Task: estimate the TM result for SrCoMgGa2 (P4/mmm, No. 123).
Answer: formation enthalpy -0.2 eV atom⁻¹

Task: estimate the rev-vdW-DF2 result for Ta2HfS2Se4 (P3m1) (at 2 GPa).
Answer: DOS within ~0.2 eV of EF 0.611 states/eV per atom

Task: estimate the SevenNet-l3i5 (machine-learned potential) result for LaAu2O4 (I41/a).
Answer: volume 14 Å^3/atom

Q: What does r2SCAN+D4 give for C22H14 (P-1, No. 2) (external pressure of 1 GPa)?
A: The volume is 9 Å^3/atom.
As measured, C22H14 (P-1) at ambient pressure has a volume of 9.52 Å³/atom (293 K, diffraction).